{"formula": "Sr3Pt8Ag", "sg": "R3m", "xc": "r2SCAN", "DOS at E_F [per eV per atom]": 0.58}
{"formula": "hexagonal GdAgGe", "sg": "#189", "xc": "r2SCAN", "nearest-neighbour Ag–Ge distance [Å]": 2.75, "nearest-neighbour Gd–Ge distance [Å]": 2.99}
{"formula": "monoclinic ordered SrIn1.5Ga0.5", "sg": "#8", "xc": "r2SCAN", "reflectance at 450 nm [%]": 63, "reflectance at 550 nm [%]": 64, "reflectance at 633 nm [%]": 58, "reflectance at 650 nm [%]": 57}
{"formula": "Rb2TlFeO4", "sg": "I-4", "xc": "r²SCAN+U", "O quadrupolar coupling constant C_Q (absolute value) [MHz]": 5.48, "maximum oxygen nuclear quadrupole resonance (NQR) frequency [MHz]": 1.63}
{"formula": "monoclinic Cu2PuBr6", "sg": "#14", "xc": "r²SCAN+U+rVV10", "principal EFG component V_zz at the Cu site [×10²¹ V/m²]": 1.45, "(V_xx − V_yy)/V_zz at the Cu site": 0.91, "Cu quadrupolar coupling constant C_Q (absolute value) [MHz]": 7.71, "maximum copper nuclear quadrupole resonance (NQR) frequency [MHz]": 4.35}
{"formula": "orthorhombic K2PtS2", "sg": "#71", "xc": "r2SCAN", "stiffness coefficient c44 [GPa]": 14.4, "stiffness coefficient c55 [GPa]": 12.5, "stiffness coefficient c66 [GPa]": 25.4}
{"formula": "monoclinic Ba2V4Te3O18", "sg": "#15", "xc": "r2SCAN", "principal EFG component V_zz at the Ba site [×10²¹ V/m²]": -4.00, "(V_xx − V_yy)/V_zz at the Ba site": 0.82, "Ba quadrupolar coupling constant C_Q (absolute value) [MHz]": 22.8, "maximum barium nuclear quadrupole resonance (NQR) frequency [MHz]": 12.6}
{"formula": "orthorhombic MnPd5Au6", "sg": "#71", "xc": "r2SCAN", "nearest-neighbour Pd–Au distance [Å]": 2.79, "nearest-neighbour Mn–Pd distance [Å]": 2.81}
{"formula": "monoclinic Ba2V3O8(OH)", "sg": "#11", "xc": "r²SCAN+U", "effective mass of electrons along the crystallographic b axis [m0]": 5.2}
{"formula": "tetragonal Y2MgPd2", "sg": "#127", "xc": "r2SCAN", "principal EFG component V_zz at the Y site [×10²¹ V/m²]": 3.56, "(V_xx − V_yy)/V_zz at the Y site": 0.21, "principal EFG component V_zz at the Mg site [×10²¹ V/m²]": 1.04, "(V_xx − V_yy)/V_zz at the Mg site": 0.00, "Mg quadrupolar coupling constant C_Q (absolute value) [MHz]": 5.00, "maximum magnesium nuclear quadrupole resonance (NQR) frequency [MHz]": 1.50}
{"formula": "tetragonal ScHfP2", "sg": "#141", "xc": "r2SCAN", "volume-normalised absorption cross-section of a small spherical particle in water over 400–700 nm [μm²/μm³]": 14, "volume-normalised absorption cross-section of a small spherical particle in water over 700–1350 nm [μm²/μm³]": 14}
{"formula": "tetragonal Ti2Al3", "sg": "#83", "xc": "r2SCAN", "ħω_p (intraband, unscreened) [eV]": 3.30, "minimum principal-axis bare plasma energy ħω_p,min [eV]": 3.06, "energy of the lowest-lying plasmon [eV]": 16.79, "solar absorptance at zero transmittance [%]": 43, "VLT (10 nm film) [%]": 24, "hyperbolic spectral bandwidth Δ(ħω) [eV]": 0.00}
{"formula": "monoclinic Sr2PdUO6", "sg": "#12", "xc": "HSE06", "calculated minimum vertical gap between the valence and conduction bands [eV]": 2.82, "calculated energy gap including spin-orbit interaction [eV]": 2.77, "calculated direct band gap with SOC [eV]": 2.77}
{"formula": "orthorhombic FeGaO3", "sg": "#33", "xc": "r²SCAN+U", "effective density of states at the valence band edge at 300 K [per cm³]": 1.1e+20, "E(VB) − E(VB−1) in the spin channel of the valence-band maximum [eV]": 0.04, "energy distance to the opposite-spin VBM [eV]": 0.22}
{"formula": "Fe3PdAs8", "sg": "P2/m", "xc": "r2SCAN", "magnetization [T]": 0.009, "spin polarization ratio at the Fermi level [%]": 47}
{"formula": "ScMn6Sn4Ge2", "sg": "P6/mmm", "xc": "r2SCAN", "principal EFG component V_zz at the Sc site [×10²¹ V/m²]": -1.88, "(V_xx − V_yy)/V_zz at the Sc site": 0.11, "Sc quadrupolar coupling constant C_Q (absolute value) [MHz]": 10.0, "maximum scandium nuclear quadrupole resonance (NQR) frequency [MHz]": 2.15, "principal EFG component V_zz at the Mn site [×10²¹ V/m²]": -4.76, "(V_xx − V_yy)/V_zz at the Mn site": 0.71}
{"formula": "Pd2CuAu", "sg": "P4/mmm", "xc": "r2SCAN", "volume-normalised absorption cross-section of a small spherical particle in water over 400–700 nm [μm²/μm³]": 20, "volume-normalised absorption cross-section of a small spherical particle in water over 700–1350 nm [μm²/μm³]": 4.6}
{"formula": "tetragonal RbTl2I3", "sg": "#139", "xc": "r²SCAN+rVV10", "DOS effective mass m_d* of the conduction band [m0]": 1.2, "conduction band effective density of states N_c at 300 K [per cm³]": 3.4e+19, "energy separation between the two lowest conduction bands [eV]": 0.07, "hole mass [m0]": 0.62, "m_dh* [m0]": 1.7, "effective density of states at the valence band edge at 300 K [per cm³]": 5.6e+19}
{"formula": "tetragonal La5Si4", "sg": "#92", "xc": "r2SCAN", "volume [Å³ per atom]": 28.4, "lab value": "volume = 27.78 Å³/atom (diffraction)"}
{"formula": "trigonal LaCu2P2", "sg": "#164", "xc": "r2SCAN", "Im ε_inter at ħω = 0.5 eV": 19, "Im ε_inter at ħω = 0.75 eV": 8.8, "Im ε_inter at ħω = 1 eV": 11, "Im ε_inter at ħω = 1.25 eV": 11, "Im ε_inter at ħω = 1.5 eV": 9.8, "Im ε_inter at ħω = 2 eV": 8.1}
{"formula": "rhombohedral RbLi6OsO6", "sg": "#166", "xc": "r2SCAN", "volume [Å³ per atom]": 10.0}
{"formula": "hexagonal LaHTe", "sg": "#187", "xc": "r2SCAN", "effective mass of holes in the a–b plane [m0]": 0.45, "m_h* along c [m0]": 3.2}
{"formula": "orthorhombic Ca3Y3Pt4", "sg": "#38", "xc": "r2SCAN", "reflectance at 450 nm [%]": 44, "reflectance at 550 nm [%]": 47, "reflectance at 633 nm [%]": 55, "reflectance at 650 nm [%]": 56}
{"formula": "SrCaZnSi3", "sg": "Fmmm", "xc": "r2SCAN", "Ca quadrupolar coupling constant C_Q (absolute value) [MHz]": 0.466, "maximum calcium nuclear quadrupole resonance (NQR) frequency [MHz]": 0.099, "principal EFG component V_zz at the Zn site [×10²¹ V/m²]": 4.57, "(V_xx − V_yy)/V_zz at the Zn site": 0.12, "Zn quadrupolar coupling constant C_Q (absolute value) [MHz]": 13.5, "maximum zinc nuclear quadrupole resonance (NQR) frequency [MHz]": 4.03}